ordered NbMoSe2.5S0.5 [Pm, No. 6], +1.6% biaxial strain in the (001) plane / GFN1-xTB (tight binding) / density of states within about 0.2 eV of the Fermi energy: 0.505 states/eV per atom / E_strained − E_unstrained: 3.566 meV/atom / average in-plane normal stress (+ tensile, − compressive): 1.675 GPa
C2SiTa [P6_3mc, No. 186] / PBE / DOS at the Fermi level: 0.367 states/eV per atom / G_VRH: 96.76 GPa / VRH Young's modulus: 249.7 GPa / stiffness matrix element C11: 375.3 GPa / stiffness matrix element C12: 112.2 GPa / stiffness matrix element C13: 104.5 GPa
BiI3, 2D sheet / LAK / electron affinity χ: 3.90 eV
Ba2FSb [P4/mmm, No. 123] / RPBE / stiffness matrix element C13: 11.68 GPa / stiffness matrix element C33: 64.82 GPa / stiffness matrix element C44: 16.28 GPa / ν (Hill average): 0.243 / longitudinal acoustic velocity (polycrystalline average): 3.587 km s⁻¹ / transverse wave speed cT in a polycrystalline solid: 2.091 km s⁻¹
Al2NP [P3m1, No. 156], at 10 GPa / PET-OMat-S (machine-learned potential) (remark: without LO-TO splitting) / top zone-centre optical mode: 699 1/cm
B11 TiAg [P4/nmm], -0.75% uniaxial strain along [100] / LDA / density of states within about 0.2 eV of the Fermi energy: 0.469 states/eV per atom / Fermi-surface average of vF: 3.857 10⁵ m/s / E_strained − E_unstrained: 0.762 meV/atom / axial stress under uniaxial loading (tensile positive): -1.239 GPa
Rh2O3 [R-3c] / PBE / harmonic mean of the directional hole effective masses: 2.256 m0
PdSi2Ti [Pmn2_1, No. 31], -1% uniaxial strain along [001] / PBEsol / density of states within about 0.2 eV of the Fermi energy: 0.426 states/eV per atom / E_strained − E_unstrained: 1.041 meV/atom / axial stress under uniaxial loading (tensile positive): -2.226 GPa
ordered Si0.5Sn0.5 [P-3m1, No. 164] / PET-OMAD-S (machine-learned potential) / stiffness matrix element C44: 22.16 GPa
ordered Mg0.125Zn0.875S0.75Se0.25 [P3m1, No. 156], +3% biaxial strain in the (0001) plane / r2SCAN+rVV10 / computed Eg^dir: 2.080 eV
low cristobalite (O2Si) / PBE / mean atomic volume: 15.4 Å³ per atom; vs experiment: volume 14.35 Å³/atom (diffraction)
CdGa3O12Sc3Zn2 [Cm, No. 8], -2% uniaxial strain along [010] / HSE06 / computed energy gap: 3.88 eV
alpha-SiZr [Pnma, No. 62] / PBEsol / incompressibility: 152 GPa
Au2In3Sn [R3m, No. 160], +1.5% uniaxial strain along [1-100] / PBEsol / density of states within about 0.2 eV of the Fermi energy: 0.356 states/eV per atom / E_strained − E_unstrained: 0.876 meV/atom / axial stress under uniaxial loading (tensile positive): 0.753 GPa
PtCoPd6 [R-3m] / PBE / density of states within about 0.2 eV of the Fermi energy: 1.260 states/eV per atom / spin polarization P close to the Fermi level: -22.59 % / largest local spin magnetic moment μ_spin: 2.179 μ_B
N3Nb2V [P-3m1, No. 164], at 1.5 GPa / PBEsol / a-axis length: 3.021 angstrom / c-axis lattice parameter: 7.431 angstrom / density ρ: 7.881 g cm⁻³ / mean distance to the closest neighbouring atom: 2.123 angstrom / d_min(V–first shell): 2.071 angstrom / distance from vanadium to the furthest atom in its first coordination sphere: 2.071 angstrom
Br3CsSr [P1, No. 1] / PBE (remark: doubtful) / harmonic mean of the directional hole effective masses: 1.761 m0
MgSiN2 [R3m] / LDA / frequency of the lowest Γ-point optical mode (negative values denote imaginary frequencies): 205.1 1/cm
Se4SnZr, 2D sheet / RPBE / density of states within about 0.2 eV of the Fermi energy: 0.228 states/eV per atom
ordered Ta1.5Nb0.5O5 [Pmm2, No. 25], +1.5% biaxial strain in the (001) plane / HSE06@PBE / computed energy gap: 3.53 eV
Ge5C3 [P-43m], -1% uniaxial strain along [001] / PBE / mean atomic volume: 14.8 Å³ per atom
WSeTe, sheet / HSE06@PBE / computed energy gap: 1.65 eV
Pt2TaSi [Pmc21], +0.75% uniaxial strain along [001] / PBE / distance from platinum to the furthest atom in its first coordination sphere: 2.993 angstrom / mean transverse strain ε_trans: -0.161 %
Pt3In [Pm-3m], on the lattice of Ag3In / PBEsol / mean distance to the closest neighbouring atom: 2.926 angstrom / mean Pt-site bond distance (CN = 12): 2.926 angstrom
ordered InAl0.5Ga0.5O3 [Cm, No. 8], +3% biaxial strain in the (100) plane / PBEsol / distance from gallium to the furthest atom in its first coordination sphere: 1.923 angstrom / strain along the (100) plane normal: -2.494 %
ZrN [P63/mmc], -3% uniaxial strain along [1-100], other dimensions held / PBE / mean distance to the closest neighbouring atom: 2.254 angstrom / d_min(Zr–first shell): 2.254 angstrom / distance from zirconium to the furthest atom in its first coordination sphere: 2.289 angstrom
Ge2PbSnTe5 [P3m1, No. 156], P3m1 order with 30% unlike pairs / MS2 (remark: doubtful: it includes the strain energy of another functional's geometry) / relative energy vs. the P3m1 ordering with 20% heteroatomic pairs: 3.610 meV/atom
CdO3Zn2 [P3m1, No. 156], +2% biaxial strain in the (0001) plane, other dimensions held / PBE / average in-plane normal stress (+ tensile, − compressive): 4.380 GPa
HfSe6VZr [P3m1, No. 156] / PBEsol / density of states within about 0.2 eV of the Fermi energy: 0.332 states/eV per atom / spin polarization P close to the Fermi level: 60.33 % / largest local spin magnetic moment μ_spin: 1.435 μ_B
KNa2S3 [Amm2, No. 38], +2.25% uniaxial strain along [100], other dimensions held / vdW-DF-cx / CBM effective mass: 0.52 m0
Na2MgSe2 [Ibam] / LDA / mean atomic volume: 24.5 Å³ per atom
InLiS2 [P3m1, No. 156] / LDA / frequency of the lowest Γ-point optical mode (negative values denote imaginary frequencies): 58.87 1/cm